[r2SCAN] Cs2HSeI (space group P21/m) (remark: without LO-TO splitting): maximum zone-center phonon frequency (no LO-TO splitting) = 2373 cm⁻¹
[r2SCAN] HgZnTe2 (space group I-42d), at 4.5 GPa: calculated minimum direct energy gap = 0.846 eV
[PBEsol] HfSiO4 (space group #141) (remark: without LO-TO splitting): maximum zone-center phonon frequency (no LO-TO splitting) = 1007 cm⁻¹; vs experiment: highest zone-centre phonon 1018 cm⁻¹ (Raman spectroscopy)
[rVV10] zirconium sulfide (ZrS3) (space group #11), +2% [100] uniaxial strain, lateral dimensions fixed: calculated band gap E_g = 1.18 eV; vs experiment: unstrained ZrS3 (monoclinic, P21/m): optical gap 2.17 eV (single crystal, optical transmission)
[PET-OMAD-S (machine-learned potential)] Pb3ZnSeTe3 (space group #38): V/N = 31.4 Å³ per atom
[MACE-MPA-0 (machine-learned potential)] platinum palladium nickel silicide (PtPdNi2Si2) (space group #99): E_f = -0.64 eV per atom
[r2SCAN] RbTaO3 (space group Pm-3m), on the lattice of KTaO3 (remark: doubtful: two programs disagree under PBEsol): lowest ω_opt(Γ) (< 0 if imaginary) = 14.75 cm⁻¹
[PBEsol] gallium bismuth antimonide (Ga4BiSb3) (space group #215): near-Fermi-level density of states (DOS, window half-width ≈ 0.4 eV) = 0.059 states/eV per atom, Voigt–Reuss–Hill shear modulus = 28.34 GPa, VRH-averaged elastic modulus E = 71.32 GPa, highest Gamma-point phonon wavenumber of the calculated cell = 212.5 cm⁻¹, E_mix (ref. GaSb and GaBi, both F-43m) = 5.234 meV atom⁻¹, Poisson's ratio ν_H in the Hill approximation = 0.258
[r2SCAN] lead germanide (PbGe2) (space group #141) (remark: without LO-TO splitting): maximum zone-center phonon frequency (no LO-TO splitting) = 229 cm⁻¹
[PBEsol] intermetallic TaCu3Zn2 (space group #123): near-Fermi-level density of states (DOS, window half-width ≈ 0.2 eV) = 0.404 states/eV per atom, Drude ħω_p (rms average over x, y and z) = 6.428 eV, basal-plane Drude plasma energy ħω_p = 7.214 eV, unscreened plasma frequency along c = 4.457 eV, product of resistivity and electron mean free path, averaged over directions = 9.117 10⁻¹⁶ Ω m², bulk resistivity × MFP, basal plane = 7.138 10⁻¹⁶ Ω m²
[r2SCAN] Mn3PtN antiperovskite (remark: not the ground state): E_f = -0.61 eV per atom
[PET-OMat-S (machine-learned potential)] rubidium lead antimonide (Rb2PbSb2) (space group #72), with the lattice vectors of Cs2PbSb2: lowest ω_opt(Γ) (< 0 if imaginary) = 27.47 cm⁻¹
[HSE06] Cs2LiAgThO4 (space group #8): calculated band gap E_g = 3.74 eV
[r2SCAN] CaMg3As2N6 (space group P1): hole effective mass (harmonic mean over directions) = 1.646 m_e, highest Gamma-point phonon wavenumber of the calculated cell = 866.8 cm⁻¹, E_mix (ref. Mg2AsN3 and Ca2AsN3, both Cmc21) = 15.78 meV atom⁻¹
[MEAM (force field)] B2 PdCu (space group Pm-3m), -1.5% biaxial strain in the (111) plane: V/N = 12.5 Å³ per atom; vs experiment: unstrained PdCu (Pm-3m): volume 13.34 Å³/atom (diffraction)
[r2SCAN+rVV10] lead oxide (PbO) (space group #186): lowest ω_opt(Γ) (< 0 if imaginary) = 20.29 cm⁻¹
[PET-OMat-S (machine-learned potential)] Zr3FeRh2 (space group P4/mmm) (remark: without LO-TO splitting): maximum zone-center phonon frequency (no LO-TO splitting) = 203 cm⁻¹
[r2SCAN+D3(BJ)] NaTaO2 (space group P63/mmc): lowest ω_opt(Γ) (< 0 if imaginary) = 62.60 cm⁻¹, orientationally averaged electronic relative permittivity ε_r,∞ = 6.967, directionally averaged long-wavelength refractive index = 2.639
[SevenNet-0 (machine-learned potential)] AuCdAlS3 (space group Cm): lowest ω_opt(Γ) (< 0 if imaginary) = 13.30 cm⁻¹
[r2SCAN-L] intermetallic YCuSn (space group #186): V/N = 21.6 Å³ per atom
[r2SCAN] strontium vanadium oxide (SrV2O6) (space group #12), under biaxial strain of +2.4% in the (010) plane, other dimensions fixed: lowest ω_opt(Γ) (< 0 if imaginary) = 74.79 cm⁻¹, orientationally averaged electronic relative permittivity ε_r,∞ = 4.245, directionally averaged long-wavelength refractive index = 2.060
[rVV10] zirconium sulfide (ZrS2) (space group #186), uniaxial strain ∥ [11-20]: +3% (remark: without LO-TO splitting): maximum zone-center phonon frequency (no LO-TO splitting) = 323 cm⁻¹; vs experiment: unstrained ZrS2 (P-3m1): highest zone-centre phonon 335 cm⁻¹ (Raman at room temperature)
[PBEsol+SOC] barium gadolinium tantalum oxide (Ba2GdTaO6) (space group #225): largest single-site spin moment (m_max) = 6.716 μ_B, highest atom-resolved orbital moment m_L in absolute value = 0.015 μ_B
[LDA] intermetallic ZrAl (space group #62): near-Fermi-level density of states (DOS, window half-width ≈ 0.2 eV) = 0.484 states/eV per atom
[PBEsol] zirconium germanide (ZrGe) (space group #225): bulk modulus B = 120 GPa
[PET-OMat-S (machine-learned potential)] Hg3SSe2 (space group P3m1) (remark: without LO-TO splitting): maximum zone-center phonon frequency (no LO-TO splitting) = 248 cm⁻¹
[PBEsol] titanium platinum boride (Ti3PtB4) (space group #47), with the lattice vectors of V3PtB4: near-Fermi-level density of states (DOS, window half-width ≈ 0.2 eV) = 0.376 states/eV per atom
[HSEsol] strontium cadmium tin oxide (SrCdSn2O6) (space group #146): calculated band gap E_g = 3.10 eV
[SOGGA] PoO2 (space group Fm-3m), +3% biaxial strain in the (001) plane, other dimensions held (remark: without LO-TO splitting): maximum zone-center phonon frequency (no LO-TO splitting) = 438 cm⁻¹
[r2SCAN] intermetallic Ga4Pb (space group #87), with the lattice vectors of Al4Pb (remark: without LO-TO splitting): maximum zone-center phonon frequency (no LO-TO splitting) = 154 cm⁻¹
[PBEsol] InGaPBi (space group #156) (remark: without LO-TO splitting): maximum zone-center phonon frequency (no LO-TO splitting) = 318 cm⁻¹
[PBEsol] FeMn4 (space group I4/m), at 8 GPa: volumetric change = -3.461 %